First-principles data

HSE06 run on MgSc2SnO6 in R3, no. 146, 4 GPa finished: calculated smallest direct gap = 5.745 eV
DD-RSH-CAM run on NaTlO2 in R3m, no. 160 finished: calculated smallest direct gap = 2.559 eV
HSE06 run on Al6SbAs5 in Cm, no. 8 finished: calculated smallest direct gap = 0.779 eV, hole mass (harmonic mean over directions) = 0.224 m_e
r²SCAN+SOC run on Mo3WO12 in Cm, no. 8, biaxial ε∥ = -1.2%, (001) plane finished: calculated smallest direct gap = 1.250 eV
GW (G0W0@r²SCAN) run on RbNaPtC2 in P3m1, no. 156 finished: calculated smallest direct gap = 1.283 eV
HSE06 run on Rb2CsNbSe4 in I-42m finished: calculated smallest direct gap = 2.938 eV
HSE06 run on MgCrO4 in Cmcm finished: calculated smallest direct gap = 3.712 eV
HSE06 run on RbAlGeBr6 in P312, no. 149 finished: calculated smallest direct gap = 4.292 eV
PBEsol run on BeHgCdSe3 in Imm2 finished: calculated smallest direct gap = 0.410 eV
r²SCAN0 run on MgZnO2 in Cmmm, no. 65, biaxial ε∥ = -1.5%, (001) plane finished: calculated smallest direct gap = 4.785 eV; vs measured: MgZnO2 (alloy, P63mc): band gap 4.5 eV (film)
HISS run on Hf3Si5C8 in P3m1, no. 156, fixed Ti3Si5C8 cell finished: calculated smallest direct gap = 1.581 eV
HSE06 run on ZnAlBO4 in I-4, no. 82 finished: calculated smallest direct gap = 6.348 eV
evGW0@r²SCAN run on BaAu2SiTe3Se in P1, no. 1, -0.8% axial strain in the [100] direction finished: calculated smallest direct gap = 1.619 eV
vdW-DF-cx run on In2Sb2S3Se3 in R3m, no. 160, biaxial ε∥ = +1%, (0001) plane finished: calculated smallest direct gap = 1.141 eV
DD-RSH-CAM run on Zn2F3I in Cm, no. 8 finished: calculated smallest direct gap = 6.515 eV
GW (G0W0@PBEsol) run on SrZrSeO6 in P312, no. 149, fixed SrZrTeO6 cell finished: calculated smallest direct gap = 3.739 eV
r²SCAN run on SiSe2 in C2221, no. 20 finished: calculated smallest direct gap = 2.310 eV
HSE06 run on CsRbLi3Br5 in Cm, no. 8 finished: calculated smallest direct gap = 5.548 eV
HSE06 run on Zr2N2Se in P63/mmc, -1% biaxial strain in the (0001) plane finished: calculated smallest direct gap = 2.559 eV, energy relative to the unstrained cell = 3.332 meV/atom, mean in-plane stress, positive in tension = -3.587 GPa
HSE06 run on GaAl5N5P in R3 finished: calculated smallest direct gap = 3.330 eV
HSE06 run on Rb2Ag2SeTe in P-6m2, on the lattice of K2Ag2SeTe finished: calculated smallest direct gap = 0.973 eV
HISS+SOC run on BeGaAlTe4 in I-4, no. 82, biaxial ε∥ = -0.8%, (001) plane finished: calculated smallest direct gap = 2.351 eV, energy relative to the unstrained cell = 0.848 meV/atom, mean in-plane stress, positive in tension = -0.602 GPa
HSE03 run on Sr3Ti2ZrO9 in P-3m1, +2.4% biaxial strain in the (0001) plane, other dimensions held finished: calculated smallest direct gap = 3.461 eV
DD-RSH-CAM run on Zr2GeTiO8 in I-4, no. 82 finished: calculated smallest direct gap = 6.542 eV